Simulation summary

formula & symmetry & case & expt. & method & remark & result \\
\hline
Heusler VMn2Al & Fm-3m & - & ordered moment 1.5 μB (for Mn, give or take 0.3, by neutron diffraction) & DFT-LDA & - & N(E) within ~0.2 eV of E$_{F}$ 0.839 states/eV per atom; mean carrier speed at the Fermi energy 2.301 10⁵ m/s; spin polarization around the Fermi energy -57.96 %; maximum spin magnetic moment on a single atom 1.094 μ_B \\
hexagonal CdTe & - & +1% equibiaxial strain in (0001) & unstrained CdTe (hexagonal, P63mc): a = 4.57, c = 7.47 Å; unstrained CdTe (wurtzite, P63mc): density 5.9 g/cm³ (300 K) & DFT (PBE) & - & lattice parameter a 4.722 Å; c 7.611 Å; ρ 5.423 g/cc; nearest-neighbor distance averaged over all atoms 2.875 Å; shortest Cd–neighbor distance in the first coordination shell 2.875 Å; longest Cd–X distance (X = first-shell neighbor) 2.881 Å \\
hcp Fe & P6$_{3}$/mmc & (0001)-plane biaxial strain: +1.5%, cell clamped out of plane & - & optB88-vdW & without LO-TO splitting & highest optical phonon frequency at Γ 229 cm^-1 \\
Sn3Pb3Si2 & P3m1 & - & - & PET-OMAD-S (machine-learned potential) & without LO-TO splitting & highest optical phonon frequency at Γ 285 cm^-1 \\
FeNiB$_{2}$ & Pmn2$_{1}$ & -2.4% equibiaxial strain in (001) & - & DFT (PBE) & - & E$_{strain}$ 13.96 meV/atom; mean in-plane stress (negative in compression) -12.09 GPa \\
SrCaPI & P4/mmm & - & - & DFT (PBEsol) & - & lowest Γ-point phonon frequency excluding acoustic modes (imaginary reported as negative) -28.24 cm^-1 \\
Pd$_{4}$SiGe & P-6m2 & - & - & DFT (PBEsol) & - & N(E) within ~0.2 eV of E$_{F}$ 0.480 states/eV per atom \\
antiperovskite Ca3SnO & Pm-3m & +1.5% biaxial strain in the (001) plane, other dimensions held & - & hybrid DFT (HSE06) & - & computed minimum vertical band gap 0.378 eV \\
HfZrO$_{4}$ & Pc & +1% equibiaxial strain in (010) & - & DFT (PBEsol) & without LO-TO splitting & highest optical phonon frequency at Γ 745 cm^-1 \\
Al$_{3}$GaO$_{6}$ & R32 & - & - & DFT (PBEsol) & - & total energy with respect to the R3-ordered phase 1.841 meV/atom \\
rock-salt SrO & Fm-3m & - & smallest direct gap 5.79 eV (NaCl structure, 2 K, at X) & PBE0@PBE & - & computed minimum vertical band gap 5.838 eV \\
CoRh2O4 & Fd-3m & at 2 GPa & - & PET-OMat-S+D3(BJ) (machine-learned potential) & - & V/N 11.0 Å^3/atom \\